DFT results

Task: estimate the DFT (r2SCAN) result for triclinic bismuth iridium oxide (Bi6IrO12) (space group P-1, no. 2).
Answer: enthalpy of formation -1.2 eV per atom

Q: What does r²SCAN+rVV10 give for tetragonal magnesium scandium nitride (MgScN) (space group P4/nmm, no. 129)?
A: The ρ is 3.17 g cm⁻³, the E_compound − E_competing phases is 139 meV atom⁻¹, the cohesive energy per atom is 4.97 eV per atom and the D(EF) is 0.15 per eV per atom.

Task: estimate the r²SCAN+rVV10 result for the (011) facet of orthorhombic gallium selenide (GaSe) (space group Pbca, no. 61).
Answer: specific surface energy 0.5 J/m²

Q: What does DFT (r2SCAN) give for orthorhombic zirconium germanide (ZrGe3) (space group Cmcm, no. 63)?
A: The magnetic moment is 0.0 μ_B/atom.

Measurements on Mg3Bi2 (P-3m1) find a formation enthalpy of -150 kJ/mol, or -0.32 eV/atom (298 K, thermochemical tables).
Q: What does DFT (r2SCAN) give for rhombohedral Mg3Bi2 intermetallic (space group R-3, no. 148)?
A: The enthalpy of formation is -0.3 eV per atom.

Task: estimate the DFT (r2SCAN) result for orthorhombic iron cobalt germanide (Fe14CoGe) (space group Cmmm, no. 65).
Answer: cell volume per atom 12 A^3/atom

Task: estimate the DFT (r2SCAN) result for rhombohedral copper gallium oxide (Cu3GaO6) (space group R-3m, no. 166).
Answer: ρ 4.56 g cm⁻³, E_compound − E_competing phases 152 meV atom⁻¹ and cohesive energy per atom 4.00 eV per atom

Q: What does DFT (r2SCAN) give for Fe2CuGe (space group P4/mmm)?
A: The maximum atomic magnetic moment μ_max is 2.80 μ_B, the saturation magnetization is 0.00 T, the Fermi-level spin polarization magnitude is 0.00 % and the ferromagnetic stabilization energy relative to the lowest competing magnetic order is -15 meV per magnetic atom.

Task: estimate the hybrid DFT (HSE06) result for monoclinic Ba2SrB2O6 (space group C2/m, no. 12).
Answer: calculated smallest direct gap 5.33 eV

Task: estimate the r²SCAN+rVV10 result for Y2Mg3P4 (space group P3m1).
Answer: enthalpy of formation -1.3 eV per atom

Q: What does r²SCAN+rVV10 give for Na2NbSe3 (space group P-31m)?
A: The enthalpy of formation is -1.1 eV per atom.

Q: What does DFT (r2SCAN) give for the (112) surface of LiAlTiSe4 (space group I-4)?
A: The specific surface energy is 0.5 J/m².